HSE06 hybrid DFT gives the (11-20) face of Al2Ga3P4Sb [R3m] (5.9 Å slab) a computed band-gap energy of 0.75 eV.
r2SCAN+D3(BJ)+SOC gives the (001) face of CuRu6Ta5 [Immm] (13.1 Å slab) a computed band-gap energy of 0.00 eV.
r2SCAN meta-GGA gives the (110) surface of HfZr2NbN4 [P4/mmm] (11.2 Å film) a computed band-gap energy of 0.00 eV.
GGA-PBEsol gives Sn2CuCo [P-6m2] a computed band-gap energy of 0.00 eV.
HSE06 hybrid DFT predicts that a (0001) film of Ni2Sn3 (about 11 Å thick, with Co for the outermost Ni) has a computed band-gap energy of 0.00 eV.
HSE12s+SOC gives Cu2YLaSi2 [P-3m1] a computed band-gap energy of 0.00 eV.
HSE06 hybrid DFT gives the (100) face of ZnLiKTe2 [C2/m] (6.0 Å slab) a computed band-gap energy of 2.26 eV.
HSE06 hybrid DFT gives Ga3ZnCa [I4mm] a computed band-gap energy of 0.00 eV.
v2-sregTM gives the (100) surface of IrAl3 [P42/mnm] (9.8 Å film) a computed band-gap energy of 0.00 eV.
r2SCAN+SOC predicts that Ta2WMo8 [C2/m] has a computed band-gap energy of 0.00 eV.
GGA-PBEsol predicts that AuBe5-type Pt5U has a computed band-gap energy of 0.00 eV. Experiment gives Pt5U (F-43m) a band gap of 0 eV (AuBe5 type, C15b, a metal, no gap).
HSE06+D3(BJ) predicts that a free-standing 2D crystal of TaHfSe2Te2 [C2/m] (layer count 2) has a computed band-gap energy of 0.00 eV.
r2SCAN+SOC predicts that the (11-20) face of C40 NbSi2 [P6422] (8.7 Å slab) has a computed band-gap energy of 0.00 eV. In experiments on bulk NbSi2 (P6222), the band gap is 0 eV (a metal, no gap).
TASK predicts that Cu5Pd4 [Immm] has a computed band-gap energy of 0.00 eV.
HSE06 hybrid DFT gives ScCdMgLiTe4 [C2] a computed band-gap energy of 2.74 eV.
HSE06 hybrid DFT predicts that the (110) face of MnN [I4/m] (10.5 Å slab) has a computed band-gap energy of 0.00 eV.
HSE06 hybrid DFT predicts that a (001) slab of NiIrO4 (around 10 Å in thickness, indices relative to the ordered structure's axes, outermost O exchanged for S) (remark: doubtful: the cells may be in different spin or electronic states, so their differences needn't come from the stated change) has a computed band-gap energy of 0.51 eV.
HISS predicts that the (100) surface of YPd2Zn4 [P42/mnm] (11.0 Å film) has a computed band-gap energy of 0.00 eV.
HSE06 hybrid DFT gives the (100) face of CuAgMg4 [I422] (6.5 Å slab) a computed band-gap energy of 0.00 eV.
TASK predicts that Ba3ZnN2O [P4/mmm] has a computed band-gap energy of 1.31 eV.
GGA-PBEsol predicts that GaMg2 [P63/mmc] has a computed band-gap energy of 0.00 eV.
r2SCAN meta-GGA predicts that the (101) face of Mo4VGe3 [I4/mcm] (8.7 Å slab) has a computed band-gap energy of 0.00 eV.
r2SCAN meta-GGA gives the (110) face of Ga2PBi [I-42d] (8.3 Å slab) a computed band-gap energy of 1.01 eV.
GGA-PBEsol predicts that the (100) surface of LaVO4 [P4/nbm] (11.5 Å film) has a computed band-gap energy of 2.80 eV. Experiment gives LaVO4 (P21/c) an optical gap of 3.4 eV (roughly, from a Tauc plot that assumes an indirect gap, at room temperature, by diffuse reflectance, on a polycrystal).